According to r²SCAN, Rb2MnI5Br (I4mm) (remark: without LO-TO splitting) has a highest zone-center phonon frequency of 239 cm⁻¹. According to HSE06, MgCdSi2P4 (I-4) (-2.4% biaxial strain in the (001) plane) has a computed band gap of 2.4 eV. In experiments on unstrained AlN (P63mc), the volume is 10.43 Å³/atom (diffraction). At the rMS-RPBEl level, wurtzite AlN (P6₃mc, No. 186) (under biaxial strain of -2.4% in the (112̄0) plane) shows a volume of 10 Å³ per atom. According to PBEsol, Co₂NiSi₂ (P3m1, No. 156) has an elastic constant C33 of 433.6 GPa, an elastic constant C44 of 68.33 GPa, a Drude plasma energy (mean over directions) of 4.298 eV, a Drude plasma energy (in the basal plane) of 4.700 eV, a Drude plasma energy (along c) of 3.353 eV and a resistivity times mean free path, ρλ (mean over directions) of 10.09 10⁻¹⁶ Ω m². According to SOGGA11, Bi₆CaIn₃Sr₂ (C2/m, No. 12) has a formation energy of -0.5 eV per atom. At the optB88-vdW level, La2AuGe (Amm2) shows a density of states within about 0.2 eV of the Fermi level of 0.820 states/eV per atom and a mean Fermi velocity of 2.425 10⁵ m/s. According to TM, AlInSe₂Te (Cm, No. 8) (under biaxial strain of +1.6% in the (001) plane) has a density of states within about 0.2 eV of the Fermi level of 0.053 states/eV per atom. At the PBEsol+DMFT level, BCoMn (Ima2, No. 46) shows a largest lasting moment of a d shell in the paramagnet of 2.013 μB and a largest instantaneous moment of a d shell of 2.682 μB. At the r²SCAN level, ordered AuInSe₀.₅S₁.₅ (Cm, No. 8) (remark: without LO-TO splitting) shows a highest zone-center phonon frequency of 339 cm⁻¹. According to PBEsol, Y3AlIn2O9 (Cc) has a mean electronic relative permittivity of 4.260 and a long-wavelength refractive index (mean over directions) of 2.064. According to rVV10, InAl2Te3 (C2/m) has a mean electron effective mass of 0.19 electron masses. According to PBEsol, Ba₂MgRh (R3m, No. 160) (remark: without LO-TO splitting) has a highest zone-center phonon frequency of 272 cm⁻¹. At the HSE06+D3(BJ) level, HfI₆V (C2/m, No. 12) (under biaxial strain of +1.5% in the (0001) plane) shows a computed band gap of 2.4 eV. According to r²SCAN, BaCo₂Sb₂ (I4/mmm, No. 139) has a transverse speed of sound in a polycrystal of 2.123 km/s and an elastic Debye temperature of 246.5 K. According to MS-PBEl, CaCuO₂ (P4/mmm, No. 123) (uniaxial strain ε = +1% along [100]) has a volume of 12 Å³ per atom. According to PBEsol, CoNi₄Pd (Cmmm, No. 65) (under biaxial strain of +1.5% in the (001) plane) has a lowest optical phonon at the zone centre (negative if imaginary) of 143.8 cm⁻¹.